Simulation summary

At the r2SCAN level, SrO (Pa-3) shows a net spin moment of 0.00 μB per atom.
According to r²SCAN+rVV10, a Pb$_{2}$Sb$_{2}$Te$_{3}$(01$\bar{1}$2) slab (R$\bar{3}$m) (remark: perhaps lowered by a distortion) has an E$_{surf}$ of 0.30 J/m2.
According to r2SCAN, Ti$_{3}$N$_{2}$ (R$\bar{3}$c) has a density ρ of 5.12 g/cm3, an E$_{hull}$ (compound itself excluded from the hull) of 55 meV/atom, a crystal binding energy relative to isolated atoms of 6.35 eV atom⁻¹ and a density of states at the Fermi level of 0.39 per eV per atom.
At the HSE06 with spin-orbit coupling level, Sb$_{2}$SiTe$_{4}$ (R$\bar{3}$m) shows a calculated energy band gap of 0.00 eV.
According to r²SCAN+rVV10, ZrF$_{4}$ (C2/m) (no spin) has a cell volume per atom of 11.5 A^3/atom. Experiment gives ZrF4 (P42/m) a volume of 12.04 Å³/atom (293 K, diffraction).
According to r2SCAN, NiBe$_{3}$O (P$\bar{4}$m2) has a net spin moment of 0.00 μB per atom.
According to r²SCAN+rVV10, Sc$_{3}$MgPtP$_{5}$ (P6$_{3}$mc) has a density ρ of 4.62 g/cm3, a crystal binding energy relative to isolated atoms of 5.07 eV atom⁻¹ and a density of states at the Fermi level of 0.179 per eV per atom.
At the r²SCAN+DMFT at 600 K with a fixed double counting level, MgMn$_{2}$B$_{4}$ (Immm) (double counting: fixed, bands: r2scan, kelvin: 600) shows a proportion of states on the magnetic ions at the poorer edge of the DMFT band gap, defined as 0 if the gap is absent or set by a broad band of 0.00 %.
At the r2SCAN level, YNb$_{3}$O$_{6}$ (P1) shows a cell volume per atom of 13.1 A^3/atom.
At the r2SCAN level, Ru$_{3}$Pt$_{3}$Ga (P$\bar{1}$) shows a density ρ of 15.84 g/cm3, an E$_{hull}$ (compound itself excluded from the hull) of 31 meV/atom, a crystal binding energy relative to isolated atoms of 5.78 eV atom⁻¹ and a density of states at the Fermi level of 0.67 per eV per atom.
At the PBEsol+DMFT at 600 K with a fixed double counting level, Fe$_{3}$H (P4/nmm) (double counting: fixed, kelvin: 600) shows a proportion of states on the magnetic ions at the poorer edge of the DMFT band gap, defined as 0 if the gap is absent or set by a broad band of 0.00 %.
At the HSE06 level, BaCdPF (R$\bar{3}$m) shows a calculated minimum direct energy gap of 1.92 eV.
At the r2SCAN level, CoRu3 (P-3m1) shows a calculated energy band gap of 0.00 eV.
At the r²SCAN+rVV10 level, GaSnTaO$_{6}$ (P$\bar{1}$) shows a cell volume per atom of 10.9 A^3/atom.
At the r²SCAN+U level, Cu3(BO3)2 (C2/m) shows a density ρ of 3.98 g/cm3 and an E$_{hull}$ (compound itself excluded from the hull) of 98 meV/atom.
At the r2SCAN level, Ge$_{2}$Si (C2/m) shows a cell volume per atom of 21.8 A^3/atom.
At the HSE06 level, Ra$_{2}$ThO$_{4}$ (Pbam) shows a formation energy per atom of -3.07 eV atom⁻¹.
At the r²SCAN+U+rVV10 level, V$_{2}$OCl$_{4}$ (P4$_{2}$/mmc) shows a cell volume per atom of 22.1 A^3/atom.
At the r2SCAN level, Na$_{4}$PbNiO$_{3}$ (P4/mmm) shows a formation energy per atom of -1.08 eV atom⁻¹.
At the r²SCAN+U+rVV10 level, W$_{3}$O$_{8}$ (Cmmm) shows a site magnetic moment (max.) of 0.52 μ_B, a saturation magnetic polarisation J$_{s}$ of 0.06 T, an unsigned degree of spin polarisation at E$_{F}$ of 21 % and an energetic preference for ferromagnetism over the lowest-lying alternative ordering of 180.3 meV per magnetic atom.
According to r2SCAN, Ti6Cr6SnGe5 (P-62m) has an elastic shear modulus of 76 GPa and an E-modulus of 188 GPa.
At the r²SCAN+rVV10 level, Cu$_{2}$Hg$_{2}$O$_{5}$ (P2/c) shows a formation energy per atom of -0.42 eV atom⁻¹.
According to r²SCAN+U, a Mn$_{3}$TiTc$_{2}$O$_{9}$(10$\bar{2}$) slab (Cc) (remark: may be polar) has an E$_{surf}$ of 1.52 J/m2.
At the r2SCAN level, Ga2MoO6 (Pbcn) shows a density ρ of 5.82 g/cm3, an E$_{hull}$ (compound itself excluded from the hull) of 54 meV/atom and a crystal binding energy relative to isolated atoms of 5.18 eV atom⁻¹.
According to r2SCAN, Sc$_{3}$ZrCo$_{3}$Pd$_{4}$Sn$_{4}$ (R3m) has an incompressibility of 126 GPa.
According to r²SCAN+U, CrP$_{2}$O$_{7}$ (P2$_{1}$/c) has a density ρ of 3.08 g/cm3 and an E$_{hull}$ (compound itself excluded from the hull) of 23 meV/atom.
According to r²SCAN+rVV10, W$_{2}$Au$_{3}$P$_{5}$ (Pmn2$_{1}$) has a density ρ of 11.39 g/cm3, an E$_{hull}$ (compound itself excluded from the hull) of 189 meV/atom, a crystal binding energy relative to isolated atoms of 4.68 eV atom⁻¹ and a density of states at the Fermi level of 0.35 per eV per atom.
At the r2SCAN level, Fe4NiRh (P4/mmm) shows an incompressibility of 192 GPa.
According to r2SCAN, a Ta$_{2}$V$_{4}$InSn(211) slab (P4/mmm) has a WF of 3.88 eV.
According to r2SCAN, Y5Si2 (P1) (remark: the magnetic order is undecided) has a net spin moment of 0.07 μB per atom.
At the r2SCAN level, a Cs$_{2}$Pt(10$\bar{1}$2) slab (P$\bar{3}$m1) (remark: perhaps lowered by a distortion) shows an E$_{surf}$ of 0.10 J/m2.
According to r²SCAN+rVV10, Al2TeS5 (P1) has a density ρ of 2.90 g/cm3, an E$_{hull}$ (compound itself excluded from the hull) of 48 meV/atom and a crystal binding energy relative to isolated atoms of 3.91 eV atom⁻¹.